Computed values

alpha-BiFeO3, Co_Fe, 1 of 6 replaced by RPBE (remark: doubtful) -> calculated widest band gap in the vicinity of the Fermi level 0.419 eV
Li2TaNbO6 in R3, Mo_Ta, 1 of 4 replaced by PBE -> calculated widest band gap in the vicinity of the Fermi level 2.599 eV, calculated energy of the lowest unoccupied state relative to the highest occupied state 0.000 eV
PbAlS2F in P4/mmm by r2SCAN+rVV10 -> calculated widest band gap in the vicinity of the Fermi level 0.630 eV, calculated energy of the lowest unoccupied state relative to the highest occupied state 0.630 eV
Ag4BrI3 in P3m1, Te_I (site 1 of 3), 1 of 12 replaced by WC (remark: doubtful: the moment doesn't fit the electron count, so bands are partly filled on this k-mesh) -> calculated widest band gap in the vicinity of the Fermi level 1.060 eV, calculated energy of the lowest unoccupied state relative to the highest occupied state 0.000 eV
SnSi2Ge3 in I-4m2, with +1% equibiaxial strain applied parallel to (001) by HSE06 -> calculated widest band gap in the vicinity of the Fermi level 0.856 eV, calculated energy of the lowest unoccupied state relative to the highest occupied state 0.856 eV
kesterite Cu2ZnSnS4 by LDA+U (remark: doubtful) -> calculated widest band gap in the vicinity of the Fermi level 0.476 eV
ThCN in C2/m, Zr_Th, 1 of 8 replaced by r2SCAN+D3(BJ) (remark: doubtful: the cell isn't fully relaxed) -> calculated widest band gap in the vicinity of the Fermi level 1.560 eV, calculated energy of the lowest unoccupied state relative to the highest occupied state 1.560 eV
MgZnO2 in Cmmm, neutral Li_i, supercell of 32 atoms by r2SCAN -> calculated widest band gap in the vicinity of the Fermi level 2.499 eV, calculated energy of the lowest unoccupied state relative to the highest occupied state 0.000 eV; vs lab value: Mg0.5Zn0.5O (alloy): band gap 4.5 eV (film, metastable solid solution)
GeSiN2O in P21, S_N (next to 2 Ge and 1 Si), 12.5% S-doped by HSEsol -> calculated widest band gap in the vicinity of the Fermi level 2.026 eV, calculated energy of the lowest unoccupied state relative to the highest occupied state 1.455 eV, net spin magnetic moment per cell 1 Bohr magnetons, largest atomic spin magnetic moment 0.318 Bohr magnetons
SnPt2S6 in P-3m1, neutral Pt_i, supercell of 36 atoms by PBE+D3(BJ) -> calculated widest band gap in the vicinity of the Fermi level 0.222 eV, calculated energy of the lowest unoccupied state relative to the highest occupied state 0.222 eV
Pb2ZrTiO6 in I4mm by HSE06 -> calculated widest band gap in the vicinity of the Fermi level 3.437 eV, calculated energy of the lowest unoccupied state relative to the highest occupied state 3.437 eV
H6AlO4Cl in C2/c, I_Cl, 1 of 4 replaced by HSE06@PBE -> calculated widest band gap in the vicinity of the Fermi level 6.065 eV, calculated energy of the lowest unoccupied state relative to the highest occupied state 6.065 eV
YScInN3 in P3m1, neutral Sc-on-In antisite, 24-atom cell by r2SCANh -> calculated widest band gap in the vicinity of the Fermi level 2.022 eV, calculated energy of the lowest unoccupied state relative to the highest occupied state 2.022 eV
ZnBi2Se4, As_Se (next to 3 Zn) in a sheet, 25% As-doped by PBE -> calculated widest band gap in the vicinity of the Fermi level 0.816 eV, calculated energy of the lowest unoccupied state relative to the highest occupied state 0.000 eV
beta-KBiS2, Cl_S, 1 of 14 replaced by PBE -> calculated widest band gap in the vicinity of the Fermi level 1.339 eV, calculated energy of the lowest unoccupied state relative to the highest occupied state 0.000 eV; vs lab value: undoped KBiS2 (R-3m): band gap 1.55 eV (powder, diffuse reflectance)
SnGe2Si2 in Cm by HSE06@PBE -> calculated widest band gap in the vicinity of the Fermi level 0.757 eV, calculated energy of the lowest unoccupied state relative to the highest occupied state 0.757 eV
alpha-CsCl in Pm-3m, neutral F interstitial, 32-atom cell by HSE06@PBE -> calculated widest band gap in the vicinity of the Fermi level 4.533 eV, calculated energy of the lowest unoccupied state relative to the highest occupied state 1.891 eV, net spin magnetic moment per cell 1 Bohr magnetons, largest atomic spin magnetic moment 0.295 Bohr magnetons; vs lab value: undoped CsCl (Pm-3m): band gap 8.2 eV
MgZn2Te3 in P3m1, Se substituting for Te (next to 4 Zn), 1 in 12 by PBEsol -> calculated widest band gap in the vicinity of the Fermi level 1.166 eV, calculated energy of the lowest unoccupied state relative to the highest occupied state 1.166 eV
Nb2O5 in Pbam by HSE06@PBE -> calculated widest band gap in the vicinity of the Fermi level 4.525 eV, calculated energy of the lowest unoccupied state relative to the highest occupied state 4.525 eV; vs lab value: Nb2O5 (phase not stated): band gap 3.4 eV (approximate)
HfSn2GeO8 in Cmm2, neutral Hf-on-Sn antisite (site 2 of 2), 24-atom cell by HSE06@PBE -> calculated widest band gap in the vicinity of the Fermi level 4.164 eV, calculated energy of the lowest unoccupied state relative to the highest occupied state 4.164 eV
normal spinel Mg2TiO4, Cl_O, 3.12% Cl-doped by HSEsol -> calculated widest band gap in the vicinity of the Fermi level 3.566 eV, calculated energy of the lowest unoccupied state relative to the highest occupied state 2.394 eV, net spin magnetic moment per cell 1 Bohr magnetons, largest atomic spin magnetic moment 0.614 Bohr magnetons
W3MoSe8 in Imm2, neutral V_Se (site 4 of 4), supercell of 24 atoms by GFN1-xTB (tight binding) -> calculated widest band gap in the vicinity of the Fermi level 0.413 eV, calculated energy of the lowest unoccupied state relative to the highest occupied state 0.413 eV
fluorite-type BaF2 by r2SCAN -> calculated widest band gap in the vicinity of the Fermi level 7.188 eV, calculated energy of the lowest unoccupied state relative to the highest occupied state 7.188 eV; vs lab value: band gap 10.5 eV
spinel Sn3N4 in Fd-3m by mBJ -> calculated widest band gap in the vicinity of the Fermi level 1.188 eV, calculated energy of the lowest unoccupied state relative to the highest occupied state 1.188 eV; vs lab value: band gap 1.55 eV (γ, spinel)
willemite-II Si3N4, neutral V_Si, supercell of 28 atoms by PBE+D2 -> calculated widest band gap in the vicinity of the Fermi level 3.319 eV, calculated energy of the lowest unoccupied state relative to the highest occupied state 0.000 eV; vs lab value: undoped Si3N4 (amorphous): band gap 5.0 eV (approximate value)
Al7P4As3 in R3m by r2SCAN -> calculated widest band gap in the vicinity of the Fermi level 1.726 eV, calculated energy of the lowest unoccupied state relative to the highest occupied state 1.726 eV
Sc4InN5 in R-3m by PBEsol -> calculated widest band gap in the vicinity of the Fermi level 0.408 eV, calculated energy of the lowest unoccupied state relative to the highest occupied state 0.408 eV
bixbyite La2O3, Ba_La (site 2 of 2), 1 of 16 replaced by PBEsol -> calculated widest band gap in the vicinity of the Fermi level 3.454 eV, calculated energy of the lowest unoccupied state relative to the highest occupied state 0.000 eV; vs lab value: La2O3 (C-form, Ia-3): optical gap 5.6 eV (film, onset of strong absorption, UV absorption edge)
ZrSnS3Se in P3m1 by HSE06 -> calculated widest band gap in the vicinity of the Fermi level 1.151 eV, calculated energy of the lowest unoccupied state relative to the highest occupied state 1.151 eV
Zn4SeS3 in P-43m, neutral S vacancy, 32-atom cell by PBE0@PBE -> calculated widest band gap in the vicinity of the Fermi level 3.160 eV, calculated energy of the lowest unoccupied state relative to the highest occupied state 3.160 eV
Mg2Zn3O5 in Imm2 by HSE06 -> calculated widest band gap in the vicinity of the Fermi level 3.340 eV, calculated energy of the lowest unoccupied state relative to the highest occupied state 3.340 eV; vs lab value: Zn0.6Mg0.4O (alloy, wurtzite, P63mc): optical gap 4.35 eV (film, 298 K, approximate, excitonic absorption edge, barrier layers, optical transmittance)
H2CdO2 in P-3m1, Al_Cd, biaxially strained by +1% in the ordered crystal's own (0001) plane, 1 out of 6 by LDA -> calculated widest band gap in the vicinity of the Fermi level 1.034 eV, calculated energy of the lowest unoccupied state relative to the highest occupied state 0.000 eV; vs lab value: H2CdO2 (P-3m1): band gap 4.45 eV (nanostructure, 40 nm, optical absorption)